Computed values

- TaW$_{3}$Ir$_{2}$ [Cmmm], lattice parameters set to TaW$_{3}$Cu$_{2}$ values: r²SCAN DOS within ~0.2 eV of E$_{F}$ 0.596 states/eV per atom
- Ti6P2O [C2/m]: r²SCAN DOS within ~0.2 eV of E$_{F}$ 0.594 states/eV per atom
- TiIr4In3 [I4/mmm]: r2SCAN-L DOS within ~0.2 eV of E$_{F}$ 0.342 states/eV per atom
- Fe$_{3}$PtNi$_{4}$ [Pmmm], ε_[100] = -0.5%, uniaxial: PBEsol DOS within ~0.2 eV of E$_{F}$ 0.871 states/eV per atom, spin polarisation near the Fermi level -56.98 %, maximum atom-resolved spin moment 2.826 Bohr magnetons, E$_{strained}$ − E$_{unstrained}$ 0.332 meV per atom, uniaxial normal stress (compression negative) -1.575 GPa
- Nb4InAlC2 [P-6m2]: HSE06 DOS within ~0.2 eV of E$_{F}$ 0.340 states/eV per atom
- Mg$_{4}$ZrAg$_{5}$ [P4/mmm]: LDA DOS within ~0.2 eV of E$_{F}$ 0.457 states/eV per atom
- Nb$_{7}$Mo [P4/mmm], (110) plane strained biaxially by +1.5%: r2SCAN+D3(BJ) DOS within ~0.2 eV of E$_{F}$ 1.236 states/eV per atom, average in-plane stress (tensile positive) 1.940 GPa
- δ-Pd$_{2}$Al$_{3}$ [P$\bar{3}$m1], ε_[1$\bar{1}$00] = -1%, uniaxial: r²SCAN DOS within ~0.2 eV of E$_{F}$ 0.212 states/eV per atom, E$_{strained}$ − E$_{unstrained}$ 0.935 meV per atom, uniaxial normal stress (compression negative) -1.884 GPa
- La$_{3}$Ru$_{2}$Si$_{3}$ [C2/m], lattice parameters set to La$_{3}$Ru$_{2}$Ge$_{3}$ values: r2SCAN+D3(BJ) DOS within ~0.2 eV of E$_{F}$ 0.391 states/eV per atom
- PrRuSi [P4/nmm]: r2SCAN-L (remark: 4f moments left out) DOS within ~0.2 eV of E$_{F}$ 0.733 states/eV per atom, maximum atom-resolved spin moment 0.000 Bohr magnetons; vs measured: ordered moment 2.67 μB (for Pr, neutron diffraction)
- Ni3Cu5 [P4mm]: rSCAN DOS within ~0.2 eV of E$_{F}$ 0.817 states/eV per atom
- CaSiSe$_{3}$ [Pm$\bar{3}$m]: GAM DOS within ~0.2 eV of E$_{F}$ 0.481 states/eV per atom, arithmetic mean of the Voigt and Reuss shear moduli 22.62 GPa, Young's modulus E in the Hill approximation 59.05 GPa, C11 90.29 GPa, C12 30.59 GPa, C44 18.77 GPa
- Y2W [I4/mmm], at 8 GPa: AM05 DOS within ~0.2 eV of E$_{F}$ 1.215 states/eV per atom, mean carrier speed at the Fermi energy 3.454 10⁵ m/s
- Ti$_{2}$NbRu$_{3}$ [Amm2], lattice parameters set to Ti$_{2}$NbCo$_{3}$ values: r²SCAN DOS within ~0.2 eV of E$_{F}$ 1.090 states/eV per atom
- MnCo$_{4}$Ni [P2/m]: PBEsol DOS within ~0.2 eV of E$_{F}$ 1.264 states/eV per atom, spin polarisation near the Fermi level -20.26 %, maximum atom-resolved spin moment 2.173 Bohr magnetons
- Pd$_{3}$Pt$_{3}$NiSn [Amm2]: PBEsol DOS within ~0.2 eV of E$_{F}$ 1.231 states/eV per atom